Task: estimate the PET-OMAD-S (machine-learned potential) result for B2 MgTl.
Answer: V/N 23.5 Å³/atom
Experimentally, it has a volume of 23.88 Å³/atom (diffraction).

Q: What does rev-vdW-DF2 give for ordered In0.75Ga0.25N (R-3m)?
A: The calculated band gap is 0.00 eV.